DFT results

compound & symmetry & system & theory & volume [Å³/atom] & lab value \\
\hline
Be2CdZnTe4 & I-4 & - & r²SCAN+D4 & 26.5 & - \\
tetragonal Au-Ag-In-Sn compound Au$_{2}$AgIn$_{2}$Sn & P$\bar{4}$m2, tetragonal & biaxially strained by -0.75% in the (001) plane & PET-OMAD-S (machine-learned potential) & 22.5 & - \\
tetragonal Sc-Ag-Al-In compound Sc$_{6}$Ag$_{4}$AlIn & I4/mmm, tetragonal & - & PET-OMat-S (machine-learned potential) & 20.6 & - \\
zinc blende BeTe & - & biaxially strained by +1.5% in the (111) plane & r²SCAN & 23.3 & - \\
hexagonal Y$_{3}$NiAl$_{3}$Ge$_{2}$ (yttrium nickel aluminum germanide) & P$\bar{6}$2m, hexagonal & - & MS2 & 19.1 & volume 19.31 Å³/atom (diffraction) \\
rhombohedral Al$_{4}$BAs$_{3}$Sb$_{2}$ & R3m, rhombohedral & - & GGA-PBEsol & 23.5 & - \\
orthorhombic Ag$_{2}$O$_{3}$ (silver oxide) & Fdd2, orthorhombic & uniaxial strain ∥ [001]: +3% & SevenNet-l3i5+D3(BJ) (machine-learned potential) & 12.9 & unstrained Ag2O3 (Fdd2): volume 12.36 Å³/atom (diffraction) \\
InAu2AsSe4 & P1 & - & PET-OMat-S+D3(BJ) (machine-learned potential) & 26.2 & - \\
monoclinic Na$_{2}$Se$_{5}$ (sodium selenide) & C2/m, monoclinic & - & HSE & 25.4 & - \\
NbW3 & Immm & at 8 GPa & AM05 & 15.5 & - \\
monoclinic MgSiPSb & Cc, monoclinic & - & rMS-RPBEl & 25.6 & - \\
monoclinic PtSnS$_{2}$Te$_{2}$ & P2/m, monoclinic & uniaxial strain ∥ [100]: -3.6% & optB88-vdW & 26.0 & - \\
tetragonal ZrNb$_{2}$N (zirconium niobium nitride) & P4/nmm, tetragonal & - & HSE & 15.2 & - \\
cubic MnNi$_{3}$S$_{4}$ (manganese nickel sulfide) & P$\bar{4}$3m, cubic & - & optB88-vdW & 16.9 & - \\
tetragonal AuAlSe$_{2}$ (gold aluminum selenide) & I$\bar{4}$2d, tetragonal & - & r²SCAN+D3(BJ)-ATM & 23.9 & - \\
orthorhombic MgB$_{2}$C$_{2}$ & Pnnm, orthorhombic & - & AM05 & 9.2 & - \\
tetragonal SrCu$_{2}$O$_{2}$ (strontium copper oxide) & I4$_{1}$/amd, tetragonal & - & optB86b-vdW & 14.6 & - \\
trigonal CdZn$_{2}$O$_{3}$ (cadmium zinc oxide) & P3m1, trigonal & - & PET-OMat-S+D3(BJ) (machine-learned potential) & 13.5 & - \\
cubic Co$_{3}$PdC (cobalt palladium carbide) & Pm$\bar{3}$m, cubic & - & HSE & 11.4 & - \\
BeCdSeTe & Pmm2 & +0.5% biaxial strain in the (100) plane & r²SCAN+D3(BJ) & 25.2 & - \\
trigonal Mg-Pd-Ga compound Mg$_{2}$Pd$_{3}$Ga & P$\bar{3}$m1, trigonal & - & PET-OMAD-S (machine-learned potential) & 14.9 & - \\
Sb3GaN2As2 & Amm2 & - & r²SCAN & 20.0 & - \\
hexagonal Ni$_{2}$GaSb (nickel gallium antimonide) & P$\bar{6}$m2, hexagonal & - & BLYP & 17.1 & - \\
monoclinic Sn$_{6}$S$_{5}$Te & C2/m, monoclinic & - & GGA-PBEsol & 24.8 & - \\